First-principles data

tetragonal silicon disulfide in I$\bar{4}$2d, tetragonal (-0.8% isotropic strain within the (110) plane) was studied in r2SCAN meta-GGA (remark: without LO-TO splitting), where its highest zone-center phonon equals 550 cm-1. When unstrained SiS2 (bulk chain structure of edge-sharing tetrahedra, Ibam) is measured, the highest zone-centre phonon is 630 cm⁻¹ (Raman).
lead(II) telluride in P6$_3$/mmc, hexagonal (+2.4% isotropic strain within the (11$\bar{2}$0) plane) was studied in GFN1-xTB (tight binding) (remark: without LO-TO splitting), where its highest zone-center phonon equals 159 cm-1. Experimentally, unstrained PbTe (rocksalt, Fm-3m) has a highest zone-centre phonon of 25.81 cm⁻¹ (single crystal, 100 K, inelastic neutron scattering).
Within DFT (PBEsol), Ga$_4$BSb$_5$ in Imm2, orthorhombic (remark: without LO-TO splitting) is found to have a highest zone-center phonon of 528 cm-1.
Within PET-OMAD-S (machine-learned potential), Ta$_3$AlB$_8$ in P6/mmm, hexagonal (remark: without LO-TO splitting) is found to have a highest zone-center phonon of 866 cm-1.
Al$_4$NP$_2$Sb in P$\bar{4}$m2, tetragonal (-0.8% isotropic strain within the (110) plane) was studied in DFT (PBEsol) (remark: without LO-TO splitting), where its highest zone-center phonon equals 474 cm-1.
SrCaSb4 in P-1 (-1% biaxial strain in the (001) plane) was studied in r2SCAN meta-GGA (remark: without LO-TO splitting), where its highest zone-center phonon equals 176 cm-1.
ordered ZnSe$_{0.5}$Te$_{0.5}$ in R$\bar{3}$m, rhombohedral (at the lattice parameters of Sn$_2$SeTe) was studied in r2SCAN meta-GGA (remark: doubtful: a control may not isolate what it is meant to, or may not be quite as described; without LO-TO splitting), where its highest zone-center phonon equals 151 cm-1.
Within HSE06 hybrid DFT, TlMgZnBO$_3$Br$_2$ in R3, rhombohedral (remark: without LO-TO splitting) is found to have a highest zone-center phonon of 1282 cm-1.
Within HSE06 hybrid DFT, CaAuMgSi$_2$ in I$\bar{4}$m2, tetragonal (remark: without LO-TO splitting) is found to have a highest zone-center phonon of 464 cm-1.
Ag$_8$In in I4/mmm, tetragonal was studied in DFT (PBEsol) (remark: without LO-TO splitting), where its highest zone-center phonon equals 152 cm-1.
Within HSE06 hybrid DFT, La$_2$NiZn in Amm2, orthorhombic (remark: without LO-TO splitting) is found to have a highest zone-center phonon of 178 cm-1.
KRb2VO4 in I-42m (under 2.5 GPa pressure) was studied in DFT (PBEsol) (remark: without LO-TO splitting), where its highest zone-center phonon equals 825 cm-1.
ordered Cs$_{0.5}$Rb$_{0.5}$HS in Pm, monoclinic (+1.5% (100) biaxial strain, out-of-plane dimension fixed) was studied in HSE06 hybrid DFT (remark: doubtful: the differences between the cells may be largely numerical noise or rounding; without LO-TO splitting), where its highest zone-center phonon equals 2683 cm-1.
Within r2SCAN meta-GGA, YScIn2N4 in C2/m (+2.4% biaxial strain in the (001) plane) (remark: without LO-TO splitting) is found to have a highest zone-center phonon of 599 cm-1.
Within PET-OMAD-S (machine-learned potential), Zr$_3$B$_4$ in Immm, orthorhombic (remark: without LO-TO splitting) is found to have a highest zone-center phonon of 675 cm-1.
Sr2Ca2P2S in I4/mmm was studied in PET-OMat-S (machine-learned potential) (remark: without LO-TO splitting), where its highest zone-center phonon equals 448 cm-1.
Within DFT-LDA, CuSnAsSe in R3m, rhombohedral (remark: without LO-TO splitting) is found to have a highest zone-center phonon of 248 cm-1.
Within r2SCAN meta-GGA, PdAuAgIn in I$\bar{4}$m2, tetragonal (-3.6% isotropic strain within the (100) plane) (remark: without LO-TO splitting) is found to have a highest zone-center phonon of 176 cm-1.
Ta$_3$Ti$_2$ in I4/mmm, tetragonal was studied in PET-OMat-S (machine-learned potential) (remark: doubtful: it relaxed to a cell whose proportions differ from the given one's by over 8%; without LO-TO splitting), where its highest zone-center phonon equals 211 cm-1.
Na$_2$HfWO$_6$ in R$\bar{3}$, rhombohedral was studied in DFT (PBEsol) (remark: without LO-TO splitting), where its highest zone-center phonon equals 923 cm-1.
Within PET-OMAD-S (machine-learned potential), MgCd4Se5 in R3m (-2.4% biaxial strain in the (0001) plane) (remark: without LO-TO splitting) is found to have a highest zone-center phonon of 302 cm-1.
ordered Ga$_{0.5}$In$_{0.5}$P$_{0.5}$Sb$_{0.5}$ in I2$_1$2$_1$2$_1$, orthorhombic was studied in DFT-LDA (remark: without LO-TO splitting), where its highest zone-center phonon equals 326 cm-1.
tungsten diarsenide in C2/m, monoclinic (+2.4% isotropic strain within the (010) plane) was studied in PET-OMat-S (machine-learned potential) (remark: without LO-TO splitting), where its highest zone-center phonon equals 262 cm-1.
Within HSE06 hybrid DFT, Ir$_3$Ga$_2$Al in P4/mmm, tetragonal (+1.5% isotropic strain within the (001) plane) (remark: without LO-TO splitting) is found to have a highest zone-center phonon of 378 cm-1.
Within r2SCAN meta-GGA, BaGa$_2$Te$_4$ in Cccm, orthorhombic (at the lattice parameters of SrGa$_2$Te$_4$) (remark: without LO-TO splitting) is found to have a highest zone-center phonon of 240 cm-1.
strontium zinc oxysulfide in P6$_3$mc, hexagonal was studied in DFT (PBEsol) (remark: without LO-TO splitting), where its highest zone-center phonon equals 603 cm-1.
Within DFT (PBEsol), In3BAs3Sb in Pm (remark: without LO-TO splitting) is found to have a highest zone-center phonon of 507 cm-1.
Within r2SCAN meta-GGA, Ba$_2$SrMn$_2$O$_8$ in R$\bar{3}$m, rhombohedral (-0.75% isotropic strain within the (0001) plane) (remark: without LO-TO splitting) is found to have a highest zone-center phonon of 874 cm-1.
Au2ZnSiS4 in Pmn21 was studied in r2SCAN meta-GGA (remark: without LO-TO splitting), where its highest zone-center phonon equals 515 cm-1.
barium hexafluorostannate in R$\bar{3}$m, rhombohedral (at the lattice parameters of BaIrF$_6$) was studied in SevenNet-l3i5 (machine-learned potential) (remark: without LO-TO splitting), where its highest zone-center phonon equals 550 cm-1.
Within r2SCAN+D3(BJ), ordered Sc$_{0.5}$In$_{0.5}$N in P4/nmm, tetragonal (remark: without LO-TO splitting) is found to have a highest zone-center phonon of 611 cm-1.
Within DFT (PBEsol), TlNaCdO$_2$ in C2/m, monoclinic (remark: without LO-TO splitting) is found to have a highest zone-center phonon of 502 cm-1.